{"formula": "gamma-Si3N4", "sg": "Fd-3m", "xc": "SCAN", "longitudinal sound velocity [km/s]": 13.0, "transverse speed of sound [km/s]": 8.24, "Debye temp. [K]": 1324, "expt.": "longitudinal speed of sound 12.55 km/s (cubic spinel (gamma), ceramic, Brillouin scattering), transverse speed of sound 7.84 km/s (cubic spinel (gamma), ceramic, Brillouin scattering); Si3N4 (phase not stated): Debye temperature 1150 K"}